{"formula": "PbSnSSe", "sg": "Pmm2, No. 25", "xc": "r2SCAN meta-GGA", "atomic volume [Å³ per atom]": 27.8}
{"formula": "LaCu4", "sg": "I4/mmm", "experiment": "LaCu4 (I-4m2): volume 16.92 Å³/atom (diffraction)", "xc": "PET-OMat-S (machine-learned potential)", "atomic volume [Å³ per atom]": 17.0}
{"formula": "TaAl", "sg": "Cmcm, No. 63", "xc": "r2SCAN meta-GGA", "atomic volume [Å³ per atom]": 16.5}
{"formula": "Al3Tl2P3S3", "sg": "Pm", "xc": "optB88-vdW", "atomic volume [Å³ per atom]": 24.1}
{"formula": "MnAgF6", "sg": "R-3, No. 148", "xc": "DFT-LDA", "remark": "doubtful", "atomic volume [Å³ per atom]": 11.4}
{"formula": "SrCa4Bi2O2", "sg": "Pmm2, No. 25", "xc": "r2SCAN meta-GGA", "atomic volume [Å³ per atom]": 25.1}
{"formula": "Ca2SnS3", "sg": "P-3m1", "xc": "DFT (PBEsol)", "atomic volume [Å³ per atom]": 23.1}
{"formula": "Mg2ZnS3", "sg": "Cc, No. 9", "xc": "HSE06 hybrid DFT", "atomic volume [Å³ per atom]": 21.8}
{"formula": "zinc silicon nitride (ZnSiN2)", "sg": "R3m, No. 160", "case": "(10-10) biaxial strain, ε = -1%", "xc": "PET-OMat-S+D3(BJ) (machine-learned potential)", "atomic volume [Å³ per atom]": 10.4}
{"formula": "TaV2", "sg": "Cmcm, No. 63", "experiment": "TaV2 (Fd-3m): volume 15.29 Å³/atom (diffraction)", "xc": "SG4", "atomic volume [Å³ per atom]": 14.7}
{"formula": "HYSe2", "sg": "R3m", "xc": "PET-OMat-S (machine-learned potential)", "atomic volume [Å³ per atom]": 26.4}
{"formula": "SrIrZn2", "sg": "R3m", "case": "-4.5% biaxial strain in the (0001) plane", "xc": "HSE12s", "atomic volume [Å³ per atom]": 21.3}
{"formula": "Au2InBi2Sb", "sg": "P-4m2, No. 115", "xc": "OFR2", "atomic volume [Å³ per atom]": 26.5}
{"formula": "WGe2", "sg": "I4/mmm", "case": "+2% biaxial strain in the (001) plane", "xc": "vdW-DF", "atomic volume [Å³ per atom]": 16.9}
{"formula": "Pb2CdSn2S5", "sg": "R-3m, No. 166", "case": "(0001) biaxial strain, ε = +0.75%", "xc": "r²SCANh", "atomic volume [Å³ per atom]": 24.6}
{"formula": "HfZr2Se3S3", "sg": "P1, No. 1", "xc": "r²SCAN+D3(BJ)", "atomic volume [Å³ per atom]": 24.1}